According to r2SCAN meta-GGA, Ba2H3Br (P-3m1) has a calculated electronic band gap of 2.65 eV.
According to AFQMC on the volume (with the RPA's size correction), CaYBiSe4 (No. 10) has an auxiliary-field QMC bulk modulus B of 45.7 GPa, a volume from auxiliary-field quantum Monte Carlo of 28.14 A^3/atom and a relative change in cell volume on going from DFT to auxiliary-field QMC of -0.7 %.
At the r2SCAN meta-GGA level, the (001) surface plane of TaMn2B4 (No. 71) shows a surface energy γ of 2.19 J m-2.
Experiment gives Ba3Zr2S7 (P42/mnm) a band gap of 1.28 eV (single crystal, 295 K, photoluminescence peak). According to HSE06 hybrid DFT, Ruddlesden-Popper Ba3Zr2S7 (No. 139) has a calculated direct band gap of 1.61 eV.
At the r2SCAN meta-GGA level, Sr2OTe (No. 129) shows a volume per atom of 27.2 A^3/atom.
According to DFT (PBEsol), the (11-20) surface plane of Lu3AlO6 (No. 148) has a surface energy γ of 1.55 J m-2.
According to r2SCAN meta-GGA, the (01-12) surface plane of V3Ru4Si (No. 166) has a surface energy γ of 2.70 J m-2.
Measurements on MnB2 (P6/mmm) find a volume of 7.93 Å³/atom (diffraction). According to r2SCAN meta-GGA, AlB2-type MnB2 (P6/mmm) has a volume per atom of 7.9 A^3/atom.